Compound & Symmetry & System & Method & Remark & Result & measured \\
\hline
Mg1 Ni2 & Fd-3m, cubic & - & DFT (PBEsol) & - & density of states within about 0.2 eV of the Fermi energy 0.956 states/eV per atom; Hill-averaged shear modulus GH 72.85 GPa; Hill Young's modulus EH 186.5 GPa; c11 217.7 GPa; c12 102.9 GPa; c44 85.43 GPa & - \\
SrCuPb & P63/mmc & - & WC & - & density of states within about 0.2 eV of the Fermi energy 0.837 states/eV per atom & - \\
L10 titanium monoaluminide & - & +3% shear strain between [110] and [001] & DFT (PBEsol) & - & density of states within about 0.2 eV of the Fermi energy 0.915 states/eV per atom; Fermi-surface average of vF 3.659 10⁵ m/s; ΔE vs. the undeformed cell 5.346 meV/atom; τ_shear 3.612 GPa & - \\
IrGa & P21/c & - & HSE06 hybrid DFT & - & density of states within about 0.2 eV of the Fermi energy 0.360 states/eV per atom & - \\
Au1 In2 Ni3 & P6/mmm, hexagonal & -0.8% biaxial strain in the (0001) plane & r2SCAN meta-GGA & - & density of states within about 0.2 eV of the Fermi energy 0.772 states/eV per atom; ΔE vs. the undeformed cell 1.766 meV/atom; average in-plane stress (tensile positive) -2.182 GPa & - \\
Se3 Ta2 & P21/m, monoclinic & +1.5% uniaxial strain along [100] & DFT (PBEsol) & - & density of states within about 0.2 eV of the Fermi energy 0.369 states/eV per atom; ΔE vs. the undeformed cell 1.486 meV/atom; stress along the uniaxial loading direction (positive for tension) 1.648 GPa & - \\
Ca1 Pd1 Si3 & Cmmm, orthorhombic & on the lattice of CaNiSi3 & HSE06 hybrid DFT & - & density of states within about 0.2 eV of the Fermi energy 0.245 states/eV per atom & - \\
Mn2CoIn & F-43m & +2.4% biaxial strain in the (001) plane & SOGGA & doubtful & density of states within about 0.2 eV of the Fermi energy 0.686 states/eV per atom; Fermi-surface average of vF 1.903 10⁵ m/s; spin polarization around the Fermi energy -4.72 %; maximum local spin moment 3.173 μB & - \\
Ag1 Ti2 & I4/mmm, tetragonal & - & DFT-LDA & - & density of states within about 0.2 eV of the Fermi energy 0.751 states/eV per atom; Fermi-surface average of vF 3.118 10⁵ m/s & - \\
Au1 Cd6 & R-3, rhombohedral & - & HSE06 hybrid DFT & - & density of states within about 0.2 eV of the Fermi energy 0.304 states/eV per atom & - \\
La2HfRh4Ge3 & P-4m2 & - & r2SCAN meta-GGA & - & density of states within about 0.2 eV of the Fermi energy 0.484 states/eV per atom & - \\
Ag1 Pd5 Se1 & P4/mmm, tetragonal & - & HSE06 hybrid DFT & - & density of states within about 0.2 eV of the Fermi energy 0.332 states/eV per atom & - \\
Ge1 In2 Sn1 Te4 & P2/m, monoclinic & - & HSE06 hybrid DFT & - & density of states within about 0.2 eV of the Fermi energy 0.352 states/eV per atom & - \\
Fe1 Ga5 Y3 & P-62m, hexagonal & - & r2SCAN meta-GGA & - & density of states within about 0.2 eV of the Fermi energy 0.545 states/eV per atom; spin polarization around the Fermi energy -53.89 %; maximum local spin moment 2.495 μB & - \\
Hg3 Ir2 Sc3 & P-62m, hexagonal & on the lattice of Sc3Ir2Ag3 & DFT-LDA & - & density of states within about 0.2 eV of the Fermi energy 0.713 states/eV per atom & - \\
hexagonal close-packed nickel & - & +1.5% shear strain between [0001] and [1-100] & DFT (PBEsol) & - & density of states within about 0.2 eV of the Fermi energy 1.965 states/eV per atom; Fermi-surface average of vF 2.173 10⁵ m/s; spin polarization around the Fermi energy -83.27 %; maximum local spin moment 0.704 μB; ΔE vs. the undeformed cell 0.455 meV/atom; τ_shear 0.959 GPa & unstrained Ni (Fm-3m): ordered moment 0.62 μB (for Ni, neutron scattering) \\
ZrTiTe4 & P2/m & +1.2% biaxial strain in the (100) plane & r2SCAN+D3(BJ) & doubtful: the average over energy may be far from the value at the Fermi level itself, and can even change the other way & density of states within about 0.2 eV of the Fermi energy 0.309 states/eV per atom & - \\
Ba1 Ga1 Pd2 & R-3m, rhombohedral & -1.5% biaxial strain in the (0001) plane, other dimensions held & rev-vdW-DF2 & - & density of states within about 0.2 eV of the Fermi energy 0.466 states/eV per atom; Fermi-surface average of vF 5.091 10⁵ m/s & - \\
Ag5 Si1 & Amm2, orthorhombic & - & DFT (PBEsol) & - & density of states within about 0.2 eV of the Fermi energy 0.279 states/eV per atom & - \\
Hf5 Rh4 Sc1 & P4/mmm, tetragonal & - & r2SCAN-L & - & density of states within about 0.2 eV of the Fermi energy 0.959 states/eV per atom & - \\
Co2 Pu1 & Fd-3m, cubic & - & PBEsol+SOC & doubtful & density of states within about 0.2 eV of the Fermi energy 3.187 states/eV per atom; maximum local spin moment 0.014 μB & - \\
vanadium hemicarbide & P-3m1, trigonal & - & HSE06 hybrid DFT & - & density of states within about 0.2 eV of the Fermi energy 0.317 states/eV per atom & - \\
Ir2AgRu4 & Imm2 & at 4 GPa & DFT-LDA & - & density of states within about 0.2 eV of the Fermi energy 0.975 states/eV per atom & - \\
Ba1 Cu1 Zn3 & Pm-3m, cubic & on the lattice of BaPtZn3 & LAK & - & density of states within about 0.2 eV of the Fermi energy 0.566 states/eV per atom & - \\